Calculated properties

* L21 FeCo2Si: DFT (PBEsol) density of states within about 0.4 eV of the Fermi energy 1.147 states/eV per atom, near-E_F spin polarization -69.69 %, largest atomic spin magnetic moment 2.656 μ_B, E_MAE (easy axis > 0) 0.000 meV/atom, E_MCA/V (easy axis positive) 0.000 MJ/m³, orbital magnetic moment of the most magnetic element 0.066 μ_B; vs measured: ordered moment = 2.6 μB (L2_1 full Heusler, for Fe, 300 K, XMCD at L2)
* 3R-MoS2, yttrium dopant on a molybdenum site (Y(Mo)), site fraction 1/12: HSE06+D3(BJ) theoretical max. energy gap near E_F 0.549 eV, theoretical energy separation between the highest filled and lowest empty states 0.000 eV